DFT results

Q: What does PET-OMAD-S (machine-learned potential) give for HfTi3CN3 (space group Pm-3m)?
A: The polycrystalline longitudinal elastic wave velocity v_l is 7.816 km s⁻¹, the isotropic aggregate V_S is 4.650 km s⁻¹ and the Debye temperature from elastic constants is 710.6 K.

Q: What does WC give for Rb2VF4 (space group I4/mmm) ((001)-plane biaxial strain: -1%)?
A: The magnetic moment per atom is 0.00 Bohr magnetons per atom.

Task: estimate the GGA-PBEsol result for NaLiCdTiO4 (space group I-4).
Answer: mean electronic dielectric constant ε_∞ 3.635, directionally averaged long-wavelength refractive index 1.907 and birefringence n_∥ − n_⊥ relative to the optic axis 0.067

Task: estimate the LAK result for Ge2SSe2Te (space group P3m1) (remark: doubtful: it includes the strain energy of another functional's geometry).
Answer: formation energy 0.02 eV per atom

Q: What does PET-OMat-S (machine-learned potential) give for LaSH (space group P-6m2)?
A: The bulk modulus K is 80 GPa.

Task: estimate the AM05 result for Ba2PI (space group R-3m).
Answer: lowest zone-centre optic mode frequency (negative when imaginary) 51.73 cm⁻¹

Q: What does GGA-PBEsol give for BaLaGa2Ge2 (space group P-3m1)?
A: The density of states within about 0.2 eV of the Fermi energy is 0.469 states/eV per atom, the isotropic shear modulus μ (Hill approximation) is 43.73 GPa, the Hill-averaged Young's modulus is 104.5 GPa, the elastic tensor component C11 is 128.2 GPa, the elastic tensor component C12 is 26.30 GPa and the elastic tensor component C13 is 33.43 GPa.

Q: What does r²SCAN give for diindium pentatelluride (space group I4/m) ((001)-plane biaxial strain: -1.5%)?
A: The ε_s is 21.2.

Q: What does GGA-PBEsol give for L12-ordered CoPt3 (+3% biaxial strain parallel to (001), zero out-of-plane strain)?
A: The calculated electronic band gap is 0.00 eV.

Task: estimate the DFT-LDA result for TaMoAs2 (space group Imm2) ((100)-plane biaxial strain: -1%).
Answer: cell volume per atom 16.0 A^3/atom

Q: What does GGA-PBEsol give for Lu4Ti2MgZnN2 (space group I4/mmm) (remark: without LO-TO splitting)?
A: The ω_max(Γ) is 538 cm⁻¹.

Q: What does HSE give for HfTiN (space group Cmmm)?
A: The cell volume per atom is 13.7 A^3/atom.

Task: estimate the DFT-LDA result for rock-salt ZrS (space group Fm-3m) (remark: without LO-TO splitting).
Answer: ω_max(Γ) 271 cm⁻¹

Q: What does GGA-PBEsol give for tungsten tetraboride (space group P63/mmc)?
A: The density of states within about 0.2 eV of the Fermi energy is 0.106 states/eV per atom, the isotropic shear modulus μ (Hill approximation) is 227.1 GPa, the Hill-averaged Young's modulus is 546.9 GPa, the elastic tensor component C11 is 567.5 GPa, the elastic tensor component C12 is 133.9 GPa and the elastic tensor component C13 is 112.4 GPa.

Task: estimate the GGA-PBEsol result for Ca3PtO4 (space group I4/mmm) (remark: doubtful: two programs disagree under PBEsol).
Answer: calculated electronic band gap 1.87 eV

In experiments on unstrained GaTe (C2/m), the band gap is 1.65 eV (room-temperature photoluminescence peak).
Q: What does HSEsol give for monoclinic gallium telluride (space group C2/m) (uniaxial [010] strain of +4.5%, laterally clamped)?
A: The calculated electronic band gap is 1.28 eV.

Q: What does PET-OMAD-S (machine-learned potential) give for NbPtCu (space group P-6m2)?
A: The isotropic shear modulus μ (Hill approximation) is 71.34 GPa, the Hill-averaged Young's modulus is 192.1 GPa, the elastic tensor component C11 is 345.9 GPa, the elastic tensor component C12 is 196.7 GPa, the elastic tensor component C13 is 98.91 GPa and the elastic tensor component C33 is 395.6 GPa.

When unstrained ZrN (NaCl type, Fm-3m) is measured, the band gap is 0 eV (a metal, no gap).
Task: estimate the HSE result for rock-salt zirconium nitride (space group Fm-3m) ((111)-plane biaxial strain: -3%).
Answer: calculated electronic band gap 0.00 eV

Task: estimate the GGA-PBEsol result for CsC (space group P-62m).
Answer: calculated electronic band gap 2.88 eV

Task: estimate the GGA-PBEsol result for SrCaBi2O6 (space group R3) ((10-10)-plane biaxial strain: -1.5%) (remark: without LO-TO splitting).
Answer: ω_max(Γ) 601 cm⁻¹

Q: What does AM05 give for Sr3Ag2Mg2P4 (space group P-3m1)?
A: The formation energy is -0.87 eV per atom.

Task: estimate the DFT-LDA result for SrHg3F8 (space group Pm-3m).
Answer: Debye temperature from elastic constants 248.3 K

Q: What does HSE give for Heusler HfPd2Sn?
A: The bulk modulus K is 162 GPa.

Q: What does GGA-PBEsol give for AlB4N5 (space group I-4)?
A: The lowest zone-centre optic mode frequency (negative when imaginary) is 450.9 cm⁻¹, the mean electronic dielectric constant ε_∞ is 4.737, the κ_l,avg (300 K) is 184.0 W/mK, the lattice contribution to the thermal conductivity normal to the c axis at 300 K is 184.3 W/mK, the lattice thermal conductivity in the c direction at 300 K is 183.6 W/mK and the average κ_L at 300 K (isotopically pure) is 198.8 W/mK.